Calculated properties

Calculations on FeMnCu2S4 (I-42m) with r2SCAN yield a largest atomic magnetic moment of 4.03 Bohr magnetons, a saturation magnetization of 0.07 T, a magnitude of the spin polarization at the Fermi level of 37 % and an E(lowest non-FM order) − E(FM) of -147.7 meV per magnetic atom.

With r2SCAN, we obtain for TaSn2CrO6 (R3) a largest atomic magnetic moment of 2.38 Bohr magnetons, a saturation magnetization of 0.00 T and an E(lowest non-FM order) − E(FM) of -2 meV per magnetic atom.

With r2SCAN, we obtain for IrRuFe (P2/m) a largest atomic magnetic moment of 3.22 Bohr magnetons, a saturation magnetization of 0.00 T, a magnitude of the spin polarization at the Fermi level of 0.0 % and an E(lowest non-FM order) − E(FM) of -173.7 meV per magnetic atom.

With r2SCAN+U+rVV10, we obtain for VSr2O3Cl (P4/nmm) a largest atomic magnetic moment of 1.44 Bohr magnetons, a saturation magnetization of 0.00 T and an E(lowest non-FM order) − E(FM) of -7 meV per magnetic atom.

Calculations on NbRb2Br4F2 (C2/m) with r2SCAN+rVV10 yield a largest atomic magnetic moment of 0.41 Bohr magnetons, a saturation magnetization of 0.00 T and an E(lowest non-FM order) − E(FM) of -5 meV per magnetic atom.

Calculations on CuBr2 (P21/c) with r2SCAN+rVV10 yield a largest atomic magnetic moment of 0.49 Bohr magnetons, a saturation magnetization of 0.00 T and an E(lowest non-FM order) − E(FM) of -7.6 meV per magnetic atom. Experiment gives CuBr2 (C2/m) an ordered moment of 0.39 μB (for Cu, at 1.8 K, by neutron diffraction, on a powder).

Calculations on Ni3LiH4 (Pm-3m) with r2SCAN (remark: the magnetic order is undecided) yield a largest atomic magnetic moment of 0.05 Bohr magnetons, a saturation magnetization of 0.04 T, a magnitude of the spin polarization at the Fermi level of 4 % and an E(lowest non-FM order) − E(FM) of 0.0 meV per magnetic atom.

Calculations on RhZnLa2O6 (P21/c) with PBE yield a largest atomic magnetic moment of 0.47 Bohr magnetons, a saturation magnetization of 0.09 T, a magnitude of the spin polarization at the Fermi level of 94 % and an E(lowest non-FM order) − E(FM) of 8 meV per magnetic atom.

With r2SCAN+U+rVV10, we obtain for MnCoCs2Cl6 (P-3m1) (remark: the magnetic order is undecided) a largest atomic magnetic moment of 4.46 Bohr magnetons, a saturation magnetization of 0.09 T and an E(lowest non-FM order) − E(FM) of -5 meV per magnetic atom.

Calculations on BeTa4N5 (R3m) with r2SCAN (remark: the magnetic order is undecided) yield a largest atomic magnetic moment of 0.17 Bohr magnetons, a saturation magnetization of 0.00 T and a magnitude of the spin polarization at the Fermi level of 0.0 %.

With r2SCAN, we obtain for YMnAl (P-62m) a largest atomic magnetic moment of 4.10 Bohr magnetons, a saturation magnetization of 0.28 T, a magnitude of the spin polarization at the Fermi level of 31 % and an E(lowest non-FM order) − E(FM) of -159 meV per magnetic atom.

With r2SCAN+rVV10, we obtain for Mn2PN3 (Cmc21) a largest atomic magnetic moment of 3.75 Bohr magnetons, a saturation magnetization of 0.00 T and an E(lowest non-FM order) − E(FM) of -331 meV per magnetic atom.

With r2SCAN+rVV10, we obtain for Cs2Co2Se2Cl (I4/mmm) (remark: the magnetic order is undecided) a largest atomic magnetic moment of 2.23 Bohr magnetons, a saturation magnetization of 0.32 T, a magnitude of the spin polarization at the Fermi level of 71 % and an E(lowest non-FM order) − E(FM) of 0.0 meV per magnetic atom.

With r2SCAN, we obtain for PuNa2F6 (P321) (remark: the magnetic order is undecided) a largest atomic magnetic moment of 3.55 Bohr magnetons, a saturation magnetization of 0.42 T and an E(lowest non-FM order) − E(FM) of 0.0 meV per magnetic atom.

Calculations on GdB2C (Cmmm) with r2SCAN yield a largest atomic magnetic moment of 6.96 Bohr magnetons, a saturation magnetization of 0.00 T, a magnitude of the spin polarization at the Fermi level of 0.0 % and an E(lowest non-FM order) − E(FM) of -1 meV per magnetic atom.

With HSE06+D3, we obtain for W2O3I4 (C2/m) a largest atomic magnetic moment of 0.29 Bohr magnetons and a saturation magnetization of 0.00 T.

With r2SCAN+U, we obtain for CrMn3O6 (C2/m) (remark: the magnetic order is undecided) a largest atomic magnetic moment of 3.97 Bohr magnetons, a saturation magnetization of 0.58 T and an E(lowest non-FM order) − E(FM) of -1 meV per magnetic atom.

With r2SCAN, we obtain for MnAs (P63/mmc) a largest atomic magnetic moment of 3.95 Bohr magnetons, a saturation magnetization of 1.09 T, a magnitude of the spin polarization at the Fermi level of 95 % and an E(lowest non-FM order) − E(FM) of 45 meV per magnetic atom. Measurements on MnAs (NiAs type, P63/mmc) find an ordered moment of 2.7 μB (powder, for Mn, 293 K, magnetic form factor extrapolated to zero scattering vector, neutron diffraction). Measurements on MnAs (hexagonal, P63/mmc) find a saturation magnetisation of 0.842 T.

Calculations on FeCo3S8 (R-3) with r2SCAN yield a largest atomic magnetic moment of 2.78 Bohr magnetons, a saturation magnetization of 0.19 T, a magnitude of the spin polarization at the Fermi level of 92 % and an E(lowest non-FM order) − E(FM) of 59 meV per magnetic atom.

With r2SCAN+rVV10, we obtain for L21 FeRu2Si a largest atomic magnetic moment of 3.21 Bohr magnetons, a saturation magnetization of 0.95 T, a magnitude of the spin polarization at the Fermi level of 81 % and an E(lowest non-FM order) − E(FM) of 106 meV per magnetic atom. Experiment gives it an ordered moment of 3.7 μB (Heusler, L21/B2, for Fe, 4.2 K).

With PBE, we obtain for AlMnSi (P4mm) a largest atomic magnetic moment of 0.12 Bohr magnetons, a saturation magnetization of 0.01 T, a magnitude of the spin polarization at the Fermi level of 67 % and an E(lowest non-FM order) − E(FM) of 1 meV per magnetic atom.

With PBE, we obtain for LiKN2 (P42/mmc) a largest atomic magnetic moment of 0.07 Bohr magnetons, a saturation magnetization of 0.06 T, a magnitude of the spin polarization at the Fermi level of 9 % and an E(lowest non-FM order) − E(FM) of 1 meV per magnetic atom.

Calculations on Fe5Cu3O12 (Im-3) with r2SCAN+U (remark: the magnetic order is undecided) yield a largest atomic magnetic moment of 3.85 Bohr magnetons, a saturation magnetization of 0.26 T, a magnitude of the spin polarization at the Fermi level of 14 % and an E(lowest non-FM order) − E(FM) of -31 meV per magnetic atom.

With PBEsol, we obtain for LiFeSn (P4/nmm) a largest atomic magnetic moment of 1.87 Bohr magnetons, a saturation magnetization of 0.00 T, a magnitude of the spin polarization at the Fermi level of 0.0 % and an E(lowest non-FM order) − E(FM) of -6 meV per magnetic atom.

With r2SCAN+rVV10, we obtain for MnRbO2 (I-42d) a largest atomic magnetic moment of 3.06 Bohr magnetons, a saturation magnetization of 0.00 T and an E(lowest non-FM order) − E(FM) of -15 meV per magnetic atom.

With r2SCAN, we obtain for Gd2Co2Ru3Ga9 (I4/mmm) a largest atomic magnetic moment of 7.08 Bohr magnetons, a saturation magnetization of 0.00 T and a magnitude of the spin polarization at the Fermi level of 0.0 %.

With r2SCAN+U, we obtain for Mn3YCa3O9 (P1) a largest atomic magnetic moment of 3.34 Bohr magnetons, a saturation magnetization of 0.70 T and an E(lowest non-FM order) − E(FM) of 3 meV per magnetic atom.

With r2SCAN+U, we obtain for CoIBr (Cc) a largest atomic magnetic moment of 2.57 Bohr magnetons, a saturation magnetization of 0.00 T and an E(lowest non-FM order) − E(FM) of -27 meV per magnetic atom.

With r2SCAN+U+rVV10, we obtain for MnTaO4 (P-1) a largest atomic magnetic moment of 3.32 Bohr magnetons, a saturation magnetization of 0.00 T and an E(lowest non-FM order) − E(FM) of -15 meV per magnetic atom.

With r2SCAN, we obtain for Co2Na3SiO6 (C2/m) a largest atomic magnetic moment of 2.75 Bohr magnetons, a saturation magnetization of 0.00 T and an E(lowest non-FM order) − E(FM) of -111 meV per magnetic atom.

With r2SCAN+U, we obtain for Fe5Si3O12 (R-3c) (remark: the magnetic order is undecided) a largest atomic magnetic moment of 4.06 Bohr magnetons, a saturation magnetization of 0.52 T and an E(lowest non-FM order) − E(FM) of -3 meV per magnetic atom.

With r2SCAN+U, we obtain for CrF3 (P42/mnm) a largest atomic magnetic moment of 2.40 Bohr magnetons, a saturation magnetization of 0.00 T and an E(lowest non-FM order) − E(FM) of -13 meV per magnetic atom. When CrF3 (R-3c) is measured, the ordered moment is 3 μB (for Cr, 4.2 K).